First-principles data

| formula | space group | system | theory | remark | result | experiment |
|---|---|---|---|---|---|---|
| hexagonal TiNiGa | P-62m, no. 189 | - | SG4 | - | electronic DOS in a window of about ±0.4 eV centered on the Fermi energy 0.630 states/eV per atom | - |
| orthorhombic Ta4Pt | Fmmm, no. 69 | - | MS1 | - | electronic DOS in a window of about ±0.4 eV centered on the Fermi energy 0.966 states/eV per atom | - |
| monoclinic TaNbCSe2 | C2/m, no. 12 | - | rVV10 | - | electronic DOS in a window of about ±0.4 eV centered on the Fermi energy 0.246 states/eV per atom; isotropic shear modulus μ (Hill approximation) 36.42 GPa; Young's modulus E in the Hill approximation 92.62 GPa; frequency of the highest optical mode at Γ in the computed cell 582.1 cm⁻¹; mixing enthalpy with respect to R-3m Nb2CSe2 and R-3m Ta2CSe2 -2.001 meV atom⁻¹; Poisson's ratio from the Hill-averaged bulk and shear moduli 0.272 | - |
| ZrSc5Ru2Pt4 | I4/mmm | - | DFT-PBEsol | - | electronic DOS in a window of about ±0.4 eV centered on the Fermi energy 0.569 states/eV per atom; frequency of the highest optical mode at Γ in the computed cell 319.8 cm⁻¹; mixing enthalpy with respect to P4/mmm Sc3RuPt2 and P4/mmm Zr3RuPt2 20.85 meV atom⁻¹ | - |
| Ti2NbSi2 | P4/mbm | - | WC | - | electronic DOS in a window of about ±0.4 eV centered on the Fermi energy 0.514 states/eV per atom | - |
| hexagonal Y3Cu2PdIn3 | P-62m, no. 189 | - | DFT-PBEsol | - | electronic DOS in a window of about ±0.4 eV centered on the Fermi energy 0.592 states/eV per atom; isotropic shear modulus μ (Hill approximation) 43.21 GPa; Young's modulus E in the Hill approximation 111.9 GPa; C11 147.4 GPa; C12 52.48 GPa; C13 77.96 GPa | - |
| orthorhombic Mg2Ni4AsP3 | Amm2, no. 38 | - | DFT-PBEsol | - | electronic DOS in a window of about ±0.4 eV centered on the Fermi energy 0.428 states/eV per atom; isotropic shear modulus μ (Hill approximation) 32.21 GPa; Young's modulus E in the Hill approximation 89.53 GPa; frequency of the highest optical mode at Γ in the computed cell 494.5 cm⁻¹; Poisson's ratio from the Hill-averaged bulk and shear moduli 0.390; longitudinal acoustic velocity (polycrystalline average) 5.691 km/s | - |
| hexagonal Ta2IrAl3 | P6_3/mmc, no. 194 | - | r²SCAN+rVV10 | - | electronic DOS in a window of about ±0.4 eV centered on the Fermi energy 0.483 states/eV per atom | - |
| tetragonal Co2Al3RuCu2 | I4mm, no. 107 | - | optB86b-vdW | - | electronic DOS in a window of about ±0.4 eV centered on the Fermi energy 0.822 states/eV per atom; near-EF spin polarization -16.76 %; maximum spin magnetic moment on a single atom 0.656 Bohr magnetons | - |
| Mg4Mn4Si3Ge | I4mm | +1% uniaxial strain along [110] | DFT-r2SCAN | not the ground state; doubtful: the cells may be in different spin or electronic states, so their differences needn't come from the stated change | electronic DOS in a window of about ±0.4 eV centered on the Fermi energy 0.516 states/eV per atom; near-EF spin polarization -0.78 %; maximum spin magnetic moment on a single atom 3.230 Bohr magnetons; E_strained − E_unstrained -1.366 meV atom⁻¹; σ_uniaxial (tensile > 0) -1.555 GPa | - |
| Pt2CuB | Imma | - | DFT-r2SCAN | - | electronic DOS in a window of about ±0.4 eV centered on the Fermi energy 0.334 states/eV per atom | - |
| orthorhombic TiCoAl2 | Cmmm, no. 65 | - | DFT-HSE06 | - | electronic DOS in a window of about ±0.4 eV centered on the Fermi energy 0.431 states/eV per atom | - |
| orthorhombic SrNbO3 | Imma, no. 74 | - | DFT (LDA) | - | electronic DOS in a window of about ±0.4 eV centered on the Fermi energy 0.256 states/eV per atom | - |
| cubic NiGe | Pm-3m, no. 221 | - | DFT-PBEsol | - | electronic DOS in a window of about ±0.4 eV centered on the Fermi energy 0.501 states/eV per atom; frequency of the highest optical mode at Γ in the computed cell 208.7 cm⁻¹ | - |
| 3R-NbS2 | R3m | - | rev-vdW-DF2 | - | electronic DOS in a window of about ±0.4 eV centered on the Fermi energy 0.728 states/eV per atom | - |
| orthorhombic FeSn2 | Fmmm, no. 69 | - | vdW-DF-cx | - | electronic DOS in a window of about ±0.4 eV centered on the Fermi energy 0.546 states/eV per atom; maximum spin magnetic moment on a single atom 1.619 Bohr magnetons | FeSn2 (I4/mcm): ordered moment = 1.7 μB (for Fe, 5 K, magnetic structure in MAGNDATA) |